Compound  Space group  Method  Result  experiment
Ti5CN4  I4/m, #87  the RPA on formation and cohesion (on r2SCAN's orbitals)  cohesive energy by the RPA 6.54 eV per atom  -
YPt  Pm-3m  the RPA on formation and cohesion (on r2SCAN's orbitals)  cohesive energy by the RPA 6.16 eV per atom; formation energy by the RPA -1.23 eV per atom  YPt (Pnma): formation enthalpy = -208 kJ/mol, or -1.078 eV/atom (powder, direct synthesis calorimetry at 1473 K)
SnHfF6  R-3, #148  the RPA on formation and cohesion (on r2SCAN's orbitals)  cohesive energy by the RPA 5.00 eV per atom  -
D019 Fe3Sn  P63/mmc  the RPA on formation and cohesion (on r2SCAN's orbitals)  cohesive energy by the RPA 3.98 eV per atom  -
ScSr2O3Cl  P-42_1m, #113  the RPA on formation and cohesion (on r2SCAN's orbitals)  cohesive energy by the RPA 5.57 eV per atom; formation energy by the RPA -3.35 eV per atom  -
Sn2Pd2S15  P1, #1  the RPA on formation and cohesion (on r2SCAN's orbitals)  cohesive energy by the RPA 3.10 eV per atom  -
Pt5Ge  C2/m, #12  the RPA on formation and cohesion (on r2SCAN's orbitals)  cohesive energy by the RPA 5.50 eV per atom; formation energy by the RPA -0.20 eV per atom  -
In3Pd4Ge  Im-3m, #229  the RPA on formation and cohesion (on r2SCAN's orbitals)  cohesive energy by the RPA 3.68 eV per atom  -
AlB3C3  R-3c  the RPA on formation and cohesion (on r2SCAN's orbitals)  cohesive energy by the RPA 5.96 eV per atom; formation energy by the RPA -0.06 eV per atom  -
Al4P6S18  C2, #5  the RPA on formation and cohesion (on r2SCAN's orbitals)  cohesive energy by the RPA 3.59 eV per atom; formation energy by the RPA -0.66 eV per atom  -
B6As  Pmna  the RPA on formation and cohesion (on r2SCAN's orbitals)  cohesive energy by the RPA 5.24 eV per atom  -
B2As  Fddd  the RPA on formation and cohesion (on r2SCAN's orbitals)  cohesive energy by the RPA 4.82 eV per atom; formation energy by the RPA -0.15 eV per atom  -
Ni2ScSi3  I4/mmm, #139  the RPA on formation and cohesion (on r2SCAN's orbitals)  cohesive energy by the RPA 4.89 eV per atom; formation energy by the RPA -0.59 eV per atom  -
IrZr4Si4  C2/m, #12  the RPA on formation and cohesion (on r2SCAN's orbitals)  cohesive energy by the RPA 6.42 eV per atom  -
Nb2Zr3Ge3  P6_3/mcm, #193  the RPA on formation and cohesion (on r2SCAN's orbitals)  cohesive energy by the RPA 6.22 eV per atom  -
ZnBa2As2  Ibam, #72  the RPA on formation and cohesion (on r2SCAN's orbitals)  cohesive energy by the RPA 3.20 eV per atom  -
SrP  P-62m, #189  the RPA on formation and cohesion (on r2SCAN's orbitals)  cohesive energy by the RPA 3.65 eV per atom; formation energy by the RPA -1.21 eV per atom  -
Hf3GeC2  Cmcm  the RPA on formation and cohesion (on r2SCAN's orbitals)  cohesive energy by the RPA 6.99 eV per atom; formation energy by the RPA -0.80 eV per atom  -
BiNiY  P4/nmm, #129  the RPA on formation and cohesion (on r2SCAN's orbitals)  cohesive energy by the RPA 4.34 eV per atom; formation energy by the RPA -0.66 eV per atom  -
HfSrAs2  R-3m, #166  the RPA on formation and cohesion (on r2SCAN's orbitals)  cohesive energy by the RPA 4.60 eV per atom  -
IrFeTi2  P4/mmm, #123  the RPA on formation and cohesion (on r2SCAN's orbitals)  cohesive energy by the RPA 5.78 eV per atom  -
YMgCu4  Cmmm  the RPA on formation and cohesion (on r2SCAN's orbitals)  cohesive energy by the RPA 3.28 eV per atom; formation energy by the RPA -0.17 eV per atom  -
SrAl2Sb2O7  R32  the RPA on formation and cohesion (on r2SCAN's orbitals)  cohesive energy by the RPA 5.12 eV per atom; formation energy by the RPA -2.57 eV per atom  -
B4C (tetraboron carbide)  Cmc2_1, #36  the RPA on formation and cohesion (on r2SCAN's orbitals)  cohesive energy by the RPA 6.03 eV per atom; formation energy by the RPA -0.13 eV per atom  B4C (R-3m): formation enthalpy = -71 kJ/mol (298 K); B4C (rhombohedral, R-3m): cohesive energy = 6.36 eV per atom (atomization energy from thermochemical data at 298 K)